- Ba3PdIn2 (Pnma, no. 62): r2SCAN calculated E_g 0.0 eV
- GdBiO3 (Pnma, no. 62): r2SCAN calculated E_g 3.2 eV [experimental value: GdBiO3 (fluorite-type cubic, Fm-3m): band gap 2.25 eV (powder, UV-Vis diffuse reflectance)]
- CsNiO2 (C2/m): r2SCAN calculated E_g 0.7 eV
- SrH(OH) (P4/nmm, no. 129): HSE06 calculated E_g 4.2 eV
- ZnSn2O5 (Cmcm): HSE06 calculated E_g 2.7 eV
- rock salt magnesium oxide: r2SCANh calculated E_g 6.6 eV [experimental value: band gap 7.8 eV (magnesia)]
- Ba2ZnN2 (I4/mmm): HSE06 calculated E_g 1.3 eV
- SrAg3F6 (Cmmm, no. 65): HSE06 calculated E_g 1.4 eV
- IrSbTe (P2_13, no. 198): HSE06 calculated E_g 1.3 eV
- phosphorus oxybromide (POBr3) (Pnma, no. 62): DD-r2SCANH with spin-orbit coupling calculated E_g 6.1 eV
- CuAs2O6 (C2/m, no. 12): r2SCAN+U+rVV10 calculated E_g 2.0 eV
- BaSrBiSbO6 (R3, no. 146): GW (G₀W₀@r2SCAN) calculated E_g 3.6 eV
- Y3ScO6 (Ia-3, no. 206): G0W0 with spin-orbit coupling calculated E_g 5.9 eV
- DyRe2Fe10 (Immm, no. 71): r2SCAN (remark: 4f levels left out) calculated E_g 0.0 eV
- Ba2Ru2O7 (Ima2, no. 46): r2SCAN calculated E_g 0.2 eV
- ordered Hf0.5Ti0.5O2 (P2_12_12, no. 18): HSE06 calculated E_g 4.4 eV [experimental value: Hf0.5Ti0.5O2 (orthorhombic, Pbcn): optical gap 3.42 eV (film, as deposited, indirect allowed transition, XPS Hf:Ti 0.48:0.52, optical absorption)]